Calculated properties

Compound	Symmetry	Case	Method	Remark	Result	expt.
SnGeO4	Cmmm	(100) surface, 6.5 Å film	PBEsol	-	ionisation energy 8.18 eV	-
BaMnCoAs2	I-4m2	-	PBE	doubtful	volume 20.8 Å3/atom	-
ZrHfCa2S6	R3	-	WC	-	calculated energy gap 1.48 eV	-
ZnO (zinc oxide)	F-43m	(110) facet, 6.5 Å thick	HSE06@PBE	-	calculated smallest valence-to-conduction band gap at the same k-point 2.949 eV	bulk ZnO (zinc blende, F-43m): band gap = 3.27 eV
CoFe	P2/c	(001) surface, 8.0 Å film	PET-OMat-S (machine-learned potential)	-	surface energy 2.55 J m⁻²	-
MoSrBaO4	I4mm	-	LDA	-	density of states within about 0.4 eV of the Fermi energy 0.363 states/eV per atom	-
zincblende SiGe	F-43m	(110) facet, 11.9 Å thick hydrogen-passivated film	RPBE	-	ionisation energy 4.48 eV	-
InP (indium phosphide)	-	slab cut parallel to the (110) plane, about 8 Å thick, with arsenic in place of the outermost phosphorus	PBE0@PBE	-	ionisation energy 5.65 eV	-
Al2Ni3Be	Cmmm	neutral aluminum-on-nickel antisite defect (12-fold site), 24-site supercell, all Δμ = 0 relative to the elemental phases	PET-OMat-S (machine-learned potential)	-	E_f 1.18 eV	-
Li2O	Fm-3m	(111) surface, 7.9 Å film	LDA	-	conduction band minimum below the vacuum level 1.03 eV	-
WPO5	P4/nmm	-	r2SCAN	-	crystallographic density D_x 6.109 g/cc; average nearest-neighbor distance ⟨d_NN⟩ 1.637 angstrom; lattice parameter along the a axis 6.466 angstrom; unit-cell edge length c 3.834 angstrom; mean W NN distance 1.911 angstrom	-
In2BrI	Amm2	(110) facet, 9.8 Å thick	PET-OMat-S (machine-learned potential)	-	surface energy 0.06 J m⁻²	-
diamond cubic silicon	Fd-3m	(111) facet, 19.0 Å thick hydrogen-passivated film	HSE06	-	ionisation energy 5.10 eV	-
Sb2AsPF	C2/m	-	revPBE+D3(BJ)	-	volume 20.9 Å3/atom	-
anatase (titanium dioxide)	-	-	PBEsol	-	direction-averaged optical dielectric constant 6.717; static refractive index n(0) averaged over directions 2.592; birefringence (n_e − n_o) -0.113	electronic permittivity = 6.25 (anatase, at 600 nm), refractive index = 2.554 (anatase, at 589 nm), size of the birefringence = 0.0732 (anatase, at 589 nm, 298 K)
β-BiI	C2/m	S substituting for I (site 2 of 2), 1 in 12	vdW-DF	-	calculated largest energy gap near the Fermi level 0.519 eV; calculated HOMO-LUMO energy gap ΔE_HL 0.000 eV	BiI (C2/m): band gap = 0.14 eV (ARPES on cleaved)